First-principles data

We ran HSE on Cd2SeTe [P3m1] (+0.8% biaxial strain in the (0001) plane) and found that its calculated electronic band gap is 1.16 eV. When monoclinic Ti3HfO8 [Cm, No. 8] is calculated with HSE, the calculated electronic band gap is 4.43 eV. When monoclinic V4CuO11 [Cm, No. 8] is calculated with PBE+U, the net magnetic moment μ is 0.06 μB per atom. We ran SevenNet-l3i5 (machine-learned potential) on CdHgSTe [P3m1] (-0.5% biaxial strain in the (0001) plane) (remark: without LO-TO splitting) and found that its highest optical phonon frequency at Γ is 241 1/cm. We ran r²SCAN on hexagonal Al3ScC3 [P63/mmc, No. 194] (+0.75% biaxial strain in the (0001) plane) and found that its V/N is 11.7 Å³/atom. As measured, unstrained Al3ScC3 (P63/mmc) has a volume of 11.68 Å³/atom (diffraction). We ran r²SCAN on rhombohedral AlGaO3 [R3c, No. 161] (+1% biaxial strain in the (0001) plane, other dimensions held) and found that its calculated minimum direct band gap is 4.845 eV. Experimentally, AlGaO3 (alloy, R-3c) has a band gap of 6.45 eV (film, XPS energy-loss onset). When tetragonal Al3PAs2 [I-4m2, No. 119] is calculated with r2SCAN0, the calculated electronic band gap is 3.02 eV. When tetragonal NbTaS5 [I4mm, No. 107] is calculated with GGA-PBEsol, the calculated electronic band gap is 0.00 eV. We ran GGA-PBEsol on monoclinic Ni3PtGe2Si2 [Pm, No. 6] (+3% biaxial strain in the (001) plane) and found that its a-axis length is 5.480 Å, its unit cell dimension b is 3.560 Å, its length of lattice vector c is 5.586 Å, its density is 8.726 g/cm³, its average nearest-neighbor distance is 2.338 Å and its minimum first-shell distance around Si is 2.248 Å. We ran GGA-PBEsol on monoclinic Zr6CN5 [C2/m, No. 12] and found that its average DOS within approximately ±0.4 eV of the Fermi level is 0.284 states/eV per atom. We ran r²SCAN on zinc-blende HgSe (+4.5% biaxial strain in the (001) plane) and found that its V/N is 30.1 Å³/atom. When unstrained HgSe (F-43m) is measured, the volume is 28.07 Å³/atom (diffraction). When BaSrHf2O6 [Amm2] is calculated with HSEsol, the calculated electronic band gap is 5.18 eV. When hexagonal SnHgAu2 [P-6m2, No. 187] is calculated with MACE-MPA-0 (machine-learned potential), the E_form is -0.08 eV per atom. When Rb2CrF6 [Fm-3m] (+3% biaxial strain in the (001) plane) is calculated with GGA-PBE, the spin polarization ratio near the Fermi energy is 100 %, the maximum local spin moment is 1.881 μB, the strain energy Es is 2.629 meV per atom and the average in-plane stress (tensile positive) is 0.751 GPa. When a sheet of SnSSe (+2.25% uniaxial strain in its plane, at right angles to a shortest lattice vector) is calculated with DFT-LDA, the ionization energy is 6.33 eV. We ran CHGNet 0.3.0 (machine-learned potential) on rhombohedral FeRuTi2O6 [R3, No. 146] and found that its min. optical phonon freq. at Γ (imag. as negative) is 73.01 1/cm. When orthorhombic Zn3CdSTe3 [Pmm2, No. 25] is calculated with GGA-PBE, the V/N is 28.4 Å³/atom. When L12 Pt3Sc is calculated with r2SCAN+rVV10, the bulk modulus is 227 GPa. When CuAu-ordered GaAlAs2 [P-4m2] is calculated with GLLB-SC, the calculated electronic band gap is 1.59 eV. When cubic SiGe7 [P-43m, No. 215] is calculated with r²SCAN, the calculated electronic band gap is 0.37 eV. We ran GGA-PBE on hexagonal HfN [P63/mmc, No. 194] (-1% biaxial strain in the (0001) plane) and found that its a-axis length is 3.119 Å, its length of lattice vector c is 5.462 Å, its density is 13.90 g/cm³, its average nearest-neighbor distance is 2.260 Å, its minimum first-shell distance around Hf is 2.260 Å and its distance from Hf to its farthest first-shell neighbor is 2.260 Å. In the lab, unstrained HfN (cubic, Fm-3m) shows a density of 13.9 g/cm³. We ran r2SCAN+D3(BJ) on triclinic Sb4SeTe5 [P1, No. 1] (+1% biaxial strain in the (100) plane) and found that its calculated minimum direct band gap is 0.299 eV. When rhombohedral AlGaN2 [R3m, No. 160] is calculated with HSE06@PBE, the calculated electronic band gap is 4.02 eV. When LiBiO3 [R-3c] is calculated with GGA-PBE, the elastic stiffness coefficient c33 is 157.4 GPa and the elastic stiffness coefficient c44 is 75.84 GPa.